Calculated properties

| formula | space group | case | observed | theory | remark | μh (300 K, directional average) [cm²/(V s)] | hole mobility at 300 K averaged over directions in the strained plane [cm²/(V s)] | p-type carrier mobility at 300 K, perpendicular to the plane of applied strain [cm²/(V s)] |
|---|---|---|---|---|---|---|---|---|
| chalcopyrite zinc silicon diphosphide | I-42d | biaxial ε∥ = +2%, (100) plane | unstrained ZnSiP2 (I-42d): hole mobility = 25 cm²/(V s) (295 K) | PBEsol on HSE06 bands+SOC | doubtful | 322.8 | 303.8 | 360.8 |